Simulation summary

1. 1T-TiSe₂: HSE06 theoretical band gap 0.07 eV; vs measured: band gap 0.07 eV (1T, normal state (1x1x1), 300 K, earlier equilibrium experiments)
2. orthorhombic SmCrO₃: vdW-DF2 formation enthalpy -3.10 eV per atom
3. tetragonal barium neodymium zinc oxide (BaNd₂ZnO₅) [I4/mcm, No. 140]: r2SCAN average volume per atom 14.7 Å^3/atom; vs measured: volume 14.72 Å³/atom (diffraction)
4. monoclinic CeWO₄Cl [Pc, No. 7]: r2SCAN+D3 formation enthalpy -2.86 eV per atom